DFT results

| Compound | Symmetry | Method | Result | observed |
|---|---|---|---|---|
| Li2Pt(OH)6 | P-31m | r2SCAN+rVV10 | density 4.73 g/cm³; energy above competing phases 94 meV/atom; cohesive energy 3.87 eV/atom | - |
| VSiN2 | R-3m, No. 166 | r²SCAN | net moment 0.00 μB/atom | - |
| SrCoO3 | Cmcm | r2SCAN+U | volume 15.9 Å³/atom | SrCoO3 (Pm-3m): volume = 11.23 Å³/atom (diffraction) |
| La3BN4 | Cmc21, No. 36 | r2SCANh | calculated least direct gap 1.71 eV; density 6.51 g/cm³; energy above competing phases 9 meV/atom | - |